Q: What does GGA-PBEsol give for Zr$_3$InC$_2$Sb in R3m?
A: The theoretical E$_g$ is 0.00 eV.

Task: estimate the HSE result for W$_2$Te$_3$Se in P3m1.
Answer: theoretical E$_g$ 1.14 eV

Q: What does r²SCAN give for Ni$_9$Zn$_2$Ga$_7$ in Cmmm?
A: The theoretical E$_g$ is 0.00 eV.

Task: estimate the HSE result for GdSc$_{15}$O$_{24}$ in P1.
Answer: theoretical E$_g$ 4.82 eV

Q: What does r2SCAN0 give for Ba$_{26}$TmO$_{26}$N in Fm-3m (remark: 4f levels left out)?
A: The theoretical E$_g$ is 3.14 eV.

Task: estimate the r2SCAN+rVV10 result for Pb$_{17}$BiTi$_6$O$_{36}$ in P1.
Answer: theoretical E$_g$ 1.02 eV

Q: What does HSE give for Ag$_2$HgSiO$_4$ in Fmm2?
A: The theoretical E$_g$ is 1.05 eV.

Q: What does r2SCANh give for Ni$_9$O$_{14}$ in P-1?
A: The theoretical E$_g$ is 1.56 eV.

Q: What does HSE give for AgMgCdAlS4 in I-4?
A: The theoretical E$_g$ is 2.94 eV.

Task: estimate the HSE06 with spin-orbit coupling result for AgAlTe2 in I-42d.
Answer: theoretical E$_g$ 1.91 eV
Experiment gives it a band gap of 2.2 eV (chalcopyrite).

Q: What does HSE give for Cd2NbSbO7 in Imma?
A: The theoretical E$_g$ is 3.60 eV.

Q: What does HSE give for GaZrTaO6 in P321?
A: The theoretical E$_g$ is 5.30 eV.

Q: What does r2SCAN+rVV10 give for InGa$_2$Sb$_2$As in Cmc2$_1$?
A: The theoretical E$_g$ is 0.43 eV.

Task: estimate the r²SCAN result for Li$_4$MgN$_2$ in R-3m.
Answer: theoretical E$_g$ 0.59 eV

Task: estimate the DD-r2SCANH with spin-orbit coupling result for Ta$_2$WMo$_2$O$_{14}$ in C2/m.
Answer: theoretical E$_g$ 3.94 eV

Q: What does GW (G0W0 from r2SCAN) give for Na3AlO3 in C2/m?
A: The theoretical E$_g$ is 6.13 eV.

Q: What does HSE give for chalcostibite copper antimony disulfide in Pnma?
A: The theoretical E$_g$ is 1.61 eV.
Measurements on it find an optical gap of 1.5 eV (surface oxidised to antimony oxide, optical measurements).

Task: estimate the HSE result for cubic zinc nitride.
Answer: theoretical E$_g$ 0.88 eV
Experimentally, Zn3N2 (cubic anti-bixbyite, Ia-3) has an optical gap of 1.31 eV (film, optical transmittance and reflectance).

Q: What does HSE give for Ba$_6$Lu$_3$Cu$_4$InO$_{10}$Se$_4$ in Cm?
A: The theoretical E$_g$ is 2.67 eV.

Q: What does r2SCAN+rVV10 give for Be$_4$Sb$_5$I in I-4?
A: The theoretical E$_g$ is 0.78 eV.

Q: What does G0W0 from HSE06 with spin-orbit coupling give for Cs$_9$PTe$_3$ in Pm-3m (start: HSE06)?
A: The theoretical E$_g$ is 1.80 eV.

Task: estimate the HSE result for SnSiO$_2$F$_4$ in P-1.
Answer: theoretical E$_g$ 5.43 eV

Task: estimate the r2SCANh result for Ag$_{47}$BiS$_{24}$ in Amm2.
Answer: theoretical E$_g$ 1.08 eV

Task: estimate the HSE result for GaTaF6 in Ia-3.
Answer: theoretical E$_g$ 5.30 eV

Task: estimate the HSE result for Th$_2$Mg$_2$C$_3$ in I2$_1$3.
Answer: theoretical E$_g$ 0.57 eV

Q: What does B3LYP give for Pt7IrO15F in P32?
A: The theoretical E$_g$ is 0.82 eV.

Q: What does r²SCAN give for Ti47CoGe48 in Pm?
A: The theoretical E$_g$ is 0.00 eV.

Q: What does HSE give for CaTe$_2$O$_2$F$_{10}$ in P-1?
A: The theoretical E$_g$ is 5.07 eV.

Task: estimate the HSE result for Ba$_2$SrTi$_2$O$_7$ in R-3m.
Answer: theoretical E$_g$ 5.13 eV

Q: What does HSE give for NbSbO$_4$ in Pnna?
A: The theoretical E$_g$ is 3.56 eV.
When NbSbO4 (Pna21) is measured, the band gap is 3.1 eV (powder).

Task: estimate the r²SCAN result for Ni$_4$Si$_7$P in P-43m.
Answer: theoretical E$_g$ 0.00 eV

Q: What does r²SCAN give for La$_3$N$_4$H$_3$ in I4mm?
A: The theoretical E$_g$ is 1.19 eV.